{"formula": "Yb2Ti2O7", "sg": "Fd-3m", "xc": "BEEF-vdW", "energy of formation [eV/atom]": -3.03}
{"formula": "hexagonal IrSi3", "sg": "P63mc", "xc": "r2SCANh", "energy of formation [eV/atom]": 0.07}
{"formula": "UB2", "sg": "P6/mmm", "experiment": "formation enthalpy -161.5 kJ/mol (298 K)", "xc": "r2SCAN-L", "energy of formation [eV/atom]": -0.58}
{"formula": "Magnéli phase Ti4O7", "experiment": "formation enthalpy -3389.6 kJ/mol (298 K)", "xc": "r2SCAN+rVV10", "energy of formation [eV/atom]": -3.32}
{"formula": "Ti2SnC MAX phase", "sg": "P63/mmc", "xc": "DFT-r2SCAN", "energy of formation [eV/atom]": -0.80}
{"formula": "tetragonal Au2Y", "sg": "I4/mmm", "experiment": "formation enthalpy -253.8 kJ/mol, or -0.8768 eV/atom (high-temperature direct synthesis calorimetry)", "xc": "PET-OMat (a learned potential that was trained on PBE), at its own relaxed structure and not DFT's", "energy of formation [eV/atom]": -0.89}
{"formula": "Fe5Y3O12 garnet", "experiment": "formation enthalpy -4980 kJ/mol (cubic garnet, powder, 298 K, oxide melt drop solution calorimetry)", "xc": "r2SCAN+rVV10", "energy of formation [eV/atom]": -2.59}
{"formula": "pyrite-type PtAs2", "experiment": "formation enthalpy -175.7 kJ/mol, or -0.6071 eV/atom (powder, 298 K, torsion effusion decomposition pressures)", "xc": "DFT-PBEsol", "energy of formation [eV/atom]": -0.55}
{"formula": "CaFe4Sb12", "sg": "Im-3", "xc": "DFT-PBE", "energy of formation [eV/atom]": -0.15}
{"formula": "cotunnite-type SnCl2", "sg": "Pnma", "experiment": "formation enthalpy -325.1 kJ/mol (298 K)", "xc": "HSE06, corrected for spin-orbit coupling", "energy of formation [eV/atom]": -1.02}
{"formula": "rocksalt RbI", "sg": "Fm-3m", "experiment": "formation enthalpy -1.73 eV/atom (B1, 298.15 K)", "xc": "r2SCAN0", "energy of formation [eV/atom]": -1.79}
{"formula": "orthorhombic K3SbS4", "xc": "r2SCAN0", "energy of formation [eV/atom]": -1.11}